Computed values

hexagonal diamond Si [P6_3/mmc] | PBE | theoretical widest band gap in the vicinity of the Fermi level: 0.528 eV | theoretical HOMO-LUMO gap: 0.528 eV [experiment: band gap = 1.2 eV (4-layer polytype, optical transmission)]
Al2AsP [P3m1] | LDA | lattice parameter along the a axis: 3.920 angstrom | c: 19.20 angstrom
cubic Mo4GaSe8 | PBEsol | formation enthalpy: -0.6 eV/atom
4H hexagonal Ag, Cd_Ag defect (site 2 of 2), 1/36 substitution | PBEsol | electronic DOS in a window of about ±0.4 eV centered on the Fermi energy: 0.271 states/eV per atom
rock-salt YSe | PBEsol | atomic volume: 23 Å³ per atom [experiment: volume = 23.76 Å³/atom (diffraction)]
Y5Si3 [P6_3/mcm] | optB88-vdW | electronic DOS in a window of about ±0.4 eV centered on the Fermi energy: 0.664 states/eV per atom
Cd3MgZn4S5Se3 [Cm] | PBE | average distance from Zn to its 4 nearest neighbors: 2.434 angstrom | average distance from Mg to its 4 nearest neighbors: 2.505 angstrom
ZnTe [I-4m2], Zn_Te^{0} defect, +1.2% biaxial strain in the (001) plane, 32-atom supercell | PBE | total spin moment per cell: 1.946 μB | highest spin moment of any atom: 0.180 μB
cubic perovskite CsCdF3, Cu_i^{0} defect, periodic cell with 40 atoms | PBEsol (remark: doubtful) | theoretical widest band gap in the vicinity of the Fermi level: 0.751 eV
WOSe [P-6m2] | LDA | theoretical HOMO-LUMO gap: 0.000 eV
Ti2SiGe [Pmma], Sb substituting for Si, 25% Sb | rev-vdW-DF2 | electronic DOS in a window of about ±0.4 eV centered on the Fermi energy: 0.674 states/eV per atom
ordered Sn0.5Si0.25Ge0.25O2 [Pmmm] | r2SCAN | lattice parameter along the a axis: 3.002 angstrom | unit cell dimension b: 6.398 angstrom | c: 6.521 angstrom | density ρ: 6.181 g/cm3 | nearest-neighbor distance averaged over all atoms: 1.901 angstrom | average distance from Sn to its 6 nearest neighbors: 2.012 angstrom
Pb2AlNbO6 [Pm], neutral H interstitial, 30-atom cell, from the pure elements | r2SCAN | formation enthalpy: 1.3 eV
ordered Mg0.5Cd0.25Zn0.25O [P3m1], Zn_i^{0} defect, periodic cell with 32 atoms | LDA | theoretical widest band gap in the vicinity of the Fermi level: 0.498 eV | theoretical HOMO-LUMO gap: 0.498 eV
(11-20) EuZn2PAs surface [P3m1], slab thickness = 6.1 Å | r2SCAN | net magnetic moment μ: 1.4 μB/atom
Au2Ag5PdIn2 [Pm] | PBE (remark: doubtful: it includes the strain energy of another functional's geometry) | formation enthalpy: 0.0 eV/atom